DFT results

At the r2SCAN level, SiGe (space group Cm) shows a lattice constant a of 13.01 Å, a lattice constant b of 3.923 Å, a lattice constant c of 5.549 Å, a density of 3.917 g/cm³, a mean distance to the nearest neighbour of 2.379 Å and a β of the conventional cell of 115.2 °.
At the PBE+D4 level, Mg2PCl (space group P-6m2) shows an electron effective mass of 0.27 m_e.
At the SevenNet-0 (machine-learned potential) level, BaSrO2 (space group Imma) (P-1 order) shows a volume of 20 Å³/atom.
At the PBE level, Hf2TiCN2 (space group Imm2) (on the lattice of Hf2ZrCN2) shows a density of states within about 0.2 eV of the Fermi level of 0.351 states/eV per atom, a Drude plasma energy (mean over directions) of 5.652 eV and a resistivity times mean free path, ρλ (mean over directions) of 10.46 10⁻¹⁶ Ω m².
According to PBEsol, CdCoO2 (space group P-4m2) (-0.5% uniaxial strain along [110]) has a largest spin moment on one atom of 2.305 μB, an energy relative to the unstrained cell of 0.030 meV/atom and a uniaxial stress, positive in tension of -0.110 GPa.
At the LDA level, KBiHf2O6 (space group P4/mmm) shows a computed band gap of 1.9 eV.
At the PW91 level, Zr4Al2CN (space group P-3m1) shows a density of states within about 0.2 eV of the Fermi level of 0.368 states/eV per atom.
At the PET-OMAD-S (machine-learned potential) level, W3VGeSi7 (space group I4mm) shows a lowest optical phonon at the zone centre (negative if imaginary) of 138.5 cm⁻¹.
According to LAK, Sn4Si4Te9S3 (space group P1) (on the lattice of Sn4Ge4Te9S3) has a computed band gap of 1.1 eV.
According to PBEsol, vacancy-ordered double perovskite Cs2SnCl6 (+1.5% biaxial strain in the (001) plane) has a volume of 31 Å³/atom. Experiment gives unstrained Cs2SnCl6 (Fm-3m) a volume of 30.97 Å³/atom (diffraction).
According to GFN1-xTB (tight binding), SiC4 (space group R3m) has a volume of 8 Å³/atom.
At the PBE level, Nb7MoN8 (space group Pmm2) shows a lattice constant a of 2.972 Å, a lattice constant b of 11.13 Å, a lattice constant c of 5.145 Å, a density of 8.374 g/cm³, a mean distance to the nearest neighbour of 2.199 Å and a shortest distance from N to its first shell of neighbours of 2.182 Å.
At the MACE-MPA-0 (machine-learned potential) level, Sr2PtTeO6 (space group I4/m) shows a formation energy of -1.8 eV/atom.
At the PBEsol level, rocksalt ZrS shows a lattice constant a of 5.168 Å, a density of 5.932 g/cm³ and a mean distance to the nearest neighbour of 2.584 Å. Measurements on it find a = 5.25 Å (cF8).
According to PBE+U, TlPbCrF6 (space group P-31c) has a lattice constant a of 6.192 Å and a lattice constant c of 9.504 Å.
At the PBEsol level, MgZnGe2Sb4 (space group I-4) shows a volume of 30 Å³/atom.